1. Tl2Zn5Te6 (Pm): r²SCAN+rVV10 E_form -0.46 eV atom⁻¹
2. WIr (P4/mmm): r²SCAN volume per atom 14.9 Å3/atom [experiment: WIr (Pmma): volume = 14.78 Å³/atom (diffraction)]
3. Sc2TaN2 (P4/nmm): r²SCAN magnetization M 0.00 μB per atom
4. CaIrIn2 (Pnma): r²SCAN theoretical E_g 0.00 eV
5. CaSnO3 (Pnma): DD-r²SCANH with spin-orbit coupling DD-r2SCANH minimum direct gap minus fundamental gap 0.08 eV
6. La11Rh4In9 (Cmmm): r²SCAN E_form -0.76 eV atom⁻¹
7. Ta6B4C5 (P-3m1): r²SCAN volume per atom 10.4 Å3/atom
8. Ac3GeS2 (001) (I4/mmm): r²SCAN surface energy per unit area 0.48 J m⁻²
9. Tc3Pt (P63/mmc): r²SCAN volume per atom 14.3 Å3/atom
10. W2CrZn3Al6 (P21/m): r²SCAN+rVV10 largest atomic magnetic moment 2.49 μB, μ_0M 0.00 T, spin polarization ratio at the Fermi energy (absolute value) 0.00 %, magnetic energy difference ΔE = E_other − E_FM (lowest-energy other order) -42 meV per magnetic atom
11. CoGa2 (P4/mmm), (100) surface: PET-MAD, on structures that it relaxed and DFT didn't (remark: on (100), nearest to Co) H2 dissociation barrier from the adsorbed state, with energies and relaxed structures from a machine-learned interatomic potential 0.02 eV, MLIP transition-state energy for H2 dissociation on MLIP-relaxed structures -0.09 eV, MLIP energy of adjacent coadsorbed H2 fragments (MLIP-relaxed structures) -0.41 eV
12. Ba3Sr4Ca2Mg6Cu6P12 (P-3): HSE theoretical smallest direct gap 1.50 eV, crystallographic density D_x 3.94 g/cm^3
13. CsTh2As3 (P-6m2): r²SCAN+rVV10 volume per atom 32.9 Å3/atom
14. MgAl2SiO6 (Cmcm), (110) surface: r²SCAN surface energy per unit area 1.26 J m⁻²
15. CsPt2CuSi (I-4m2): r²SCAN volume per atom 24.9 Å3/atom
16. ReSb5O12(SO4)4 (001) (P-1): r²SCAN+rVV10 ionization potential (semilocal DFT) 9.46 eV, semi-local DFT electron affinity (EA) 7.44 eV